Simulation summary

Pb2V2O5(SeO3)2 (P-1) was studied in optB86b-vdW, where its unit cell dimension a equals 6.837 Å, its b lattice parameter equals 7.182 Å, its c equals 9.846 Å, its lattice angle α equals 96.71 °, its β equals 93.02 ° and its interaxial angle gamma equals 95.36 °.
C14 zirconium dialuminide was studied in LAK, where its volume per atom equals 17.9 A^3/atom.
HgSb4S8 (C2/c) was studied in HSE06 hybrid DFT, where its E_f equals -0.23 eV per atom.
Within HSE06+D3, RuIn3 (P42/mnm) is found to have an E_f of -0.27 eV per atom.
Within rVV10, antifluorite potassium sulphide is found to have a unit cell dimension a of 7.377 Å. Measurements on it find a = 7.406 Å (anti-fluorite, 298 K).
Cs2CdSn3Se8 (No. 19) (geometry from r2SCAN plus rVV10 nonlocal correlation) was studied in r2SCANh, where its calculated direct gap Eg^dir equals 2.07 eV. In experiments on it, the band gap is 2.16 eV (orthorhombic).
Within DFT (PBE), LaIn3 (No. 221) is found to have an E_f of -0.49 eV per atom. In the lab, it shows a formation enthalpy of -209 kJ/mol (AuCu3 type, 298 K, calorimetry).
Cu2SnS3 (dicopper tin trisulfide) (No. 9) was studied in BLYP (remark: without LO-TO splitting), where its maximum zone-center phonon frequency (no LO-TO splitting) equals 301 cm^-1.
elpasolite cesium silver bismuth bromide (geometry from r2SCAN plus rVV10 nonlocal correlation) was studied in CAM-B3LYP, where its calculated direct gap Eg^dir equals 5.74 eV. In the lab, Cs2AgBiBr6 (Fm-3m) shows a smallest direct gap of 2.5 eV (film, optical absorption).
Within optB88-vdW, δ-Er2S3 (P21/m) (remark: 4f levels left out) is found to have a calculated direct gap Eg^dir of 1.46 eV. Experiment gives it a band gap of 2.58 eV (monoclinic, single crystal).
scheelite-type calcium molybdate (r2SCAN-optimized structure) was studied in TASK, where its calculated E_gap equals 4.22 eV. When CaMoO4 (I41/a) is measured, the band gap is 4.76 eV (single crystal, optical absorption edge).
Within DFT (PBE), kyawthuite (BiSbO4) (C2/c) (remark: without LO-TO splitting) is found to have a maximum zone-center phonon frequency (no LO-TO splitting) of 712 cm^-1. Experimentally, it has a highest zone-centre phonon of 783 cm⁻¹ (powder, Raman).
Li2Mo2O5(SeO3)2 (Pmn21) was studied in rev-vdW-DF2, where its E_f equals -1.72 eV per atom.
rocksalt potassium chloride (No. 225) was studied in revPBE+D3, where its E_f equals -2.16 eV per atom. In experiments on KCl (Fm-3m), the formation enthalpy is -436 kJ/mol (NaCl type).
wurtzite-stannite Cu2CdSiS4 (r2SCAN-optimized structure) was studied in HISS, where its calculated direct gap Eg^dir equals 2.90 eV. In experiments on it, the band gap is 2.45 eV (orthorhombic).
Within revTPSS, bcc tungsten is found to have a unit cell dimension a of 3.151 Å. Experiment gives W (Im-3m) a = 3.158 Å (bcc, 293 K).
Within DFT (PBEsol), Mn5Si3O12 garnet is found to have an E_f of -2.01 eV per atom.
Within r2SCANh, calcite-type magnesium carbonate is found to have a high-frequency dielectric constant of 2.61.
Within LAK, B3 beryllium sulfide is found to have a unit cell dimension a of 4.894 Å. As measured, it has a = 4.86 Å (sphalerite, powder).
orthorhombic Ag8SnSe6 was studied in r2SCAN0 (remark: it relaxed far from the starting structure), where its E_f equals -0.32 eV per atom. Experimentally, it has a formation enthalpy of -320.4 kJ/mol (298 K, EMF).
Within HSE06 hybrid DFT, TiRh3 (No. 221) is found to have a unit cell dimension a of 3.802 Å. Measurements on TiRh3 (Pm-3m) find a = 3.821 Å (AuCu3 type).
β-MnS (F-43m) was studied in HSE06+D3, where its transverse optical phonon frequency at the Γ point equals 301 cm^-1.
AlOCl (aluminium oxychloride) (No. 59) was studied in HSE06+D3, where its unit cell dimension a equals 3.120 Å, its b lattice parameter equals 3.599 Å and its c equals 7.725 Å. Measurements on AlOCl (Pmmn) find a = 3.61, b = 3.62, c = 7.67 Å (diffraction, on the paper's own axes).
Within r2SCAN0, zinc-blende AlP (F-43m) (on the r2SCAN structure) is found to have a calculated E_gap of 3.15 eV. Experiment gives it a band gap of 2.5 eV.